First-principles data

Crystal & Space group & Case & Method & Remark & IP [eV] & lab value \\
\hline
TiPt2S2Se4 & Cm & sheet, 1 layer & r2SCAN+D3(BJ) & doubtful & 5.77 & - \\
Ga$_{6}$S$_{2}$Se$_{3}$Te & - & free-standing 2D crystal & PBEsol+D3 & doubtful & 5.70 & - \\
ordered Si$_{0.5}$Ge$_{0.5}$(100) & Pmma & film thickness: 3.9 Å, termination: H & GGA-PBEsol & - & 4.98 & - \\
CLaLi$_{3}$Se(11$\bar{2}$0) & P3m1 & thickness t = 10.1 Å & r²SCAN & - & 2.92 & - \\
CdGeI$_{4}$ & Pm & free-standing 2D crystal, 3 monolayers & PBE+D3(BJ) & - & 5.82 & - \\
Br$_{3}$ClCr$_{2}$I$_{2}$ & - & free-standing 2D crystal & LDA & doubtful & 6.22 & - \\
antifluorite magnesium germanide(111) & Fm$\bar{3}$m & thickness t = 14.8 Å & GGA-PBE & - & 3.26 & - \\
lead monoxide (PbO) & - & free-standing 2D crystal & PBE+D3(BJ) & - & 4.78 & - \\
InAlTe2 & - & sheet & HSE06@PBE & doubtful & 5.38 & - \\
diamond-cubic germanium(001) & Fd$\bar{3}$m & film thickness: 8.5 Å, termination: H & LDA & - & 4.57 & - \\
β-germanium(IV) nitride(0001) & P6$_{3}$/m & thickness t = 4.6 Å & GGA-PBEsol & - & 6.14 & - \\
tantalum(V) oxide (Ta$_{2}$O$_{5}$) & Cmmm & (010) slab, thickness t = 6.5 Å & PBE0@PBE & - & 7.19 & - \\
Sn2CGe & R3m & (11-20) surface, 3.9 Å film & GGA-PBEsol & - & 4.60 & - \\
As$_{2}$I$_{3}$P$_{3}$Sb$_{2}$ & - & free-standing 2D crystal & GGA-PBEsol & doubtful & 5.31 & - \\
delta-caesium lead iodide(010) & Pnma & thickness t = 7.1 Å & GGA-PBEsol & - & 5.87 & CsPbI3 (orthorhombic perovskite, Pnma): ionisation energy 6.25 eV (film, UPS with fitted band onset) \\
CaH$_{4}$Rb$_{2}$(001) & I4/mmm & thickness t = 14.6 Å & LDA & - & 4.28 & - \\
Hf$_{4}$S$_{5}$Se$_{7}$Zr$_{2}$ & - & free-standing 2D crystal & HSE03 & - & 6.20 & - \\
Al2PAs & R3m & (11-20) surface, 5.9 Å film & revPBE & - & 5.37 & - \\
rock-salt magnesia(110) & - & thickness t = 6.0 Å & PBE+D3 & - & 4.74 & MgO (Fm-3m): ionisation energy 9.1 eV (UPS) \\
cadmium(II) oxide (CdO) & F$\bar{4}$3m & (110) slab, thickness t = 5.4 Å & rSCAN & - & 5.74 & - \\
WSTe & P63mc & sheet, 2 layers & optB88-vdW & doubtful & 3.17 & - \\
CuPt-ordered GaP$_{0.5}$As$_{0.5}$(11$\bar{2}$0) & - & thickness t = 9.8 Å & GGA-PBE & - & 5.13 & - \\
hexagonal sodium phosphide(0001) & P6$_{3}$/mmc & thickness t = 8.8 Å & HSE03 & - & 2.91 & - \\
SnS2 & Fd-3m & (001) surface, 7.8 Å film & HSE & - & 6.59 & SnS2 (2H polytype, hexagonal layered, P-3m1): ionisation energy 6.44 eV (single crystal, (001) face, 300 K, XPS valence band and secondary electron cut-off) \\
Cd2SSe & P3m1 & (11-20) surface, 8.6 Å film & HSE06@PBE & - & 6.59 & - \\
N$_{5}$Sc$_{4}$Y(100) & C2/m & thickness t = 14.1 Å & revPBE & - & 3.30 & - \\
NaCl-type lithium hydride(001) & - & thickness t = 10.1 Å & PBEsol+D3(BJ) & - & 3.86 & - \\
InS$_{2}$Se$_{2}$Ta & Pm & free-standing 2D crystal, 2 monolayers & PBE+D3(BJ) & doubtful & 5.56 & - \\
GaIn$_{2}$SSe$_{2}$ & Cm & free-standing 2D crystal, 2 monolayers & PBE+D3(BJ) & doubtful & 5.59 & - \\
2H-gallium antimonide(10$\bar{1}$0) & - & thickness t = 7.5 Å & HSE06@PBE & - & 4.79 & GaSb (F-43m): ionisation energy 4.91 eV \\
Ga3AlN4 & P3m1 & (11-20) surface, 4.8 Å film & GGA-PBEsol & - & 5.59 & - \\
thallous fluoride (TlF) & - & free-standing 2D crystal & GGA-PBE & - & 5.68 & - \\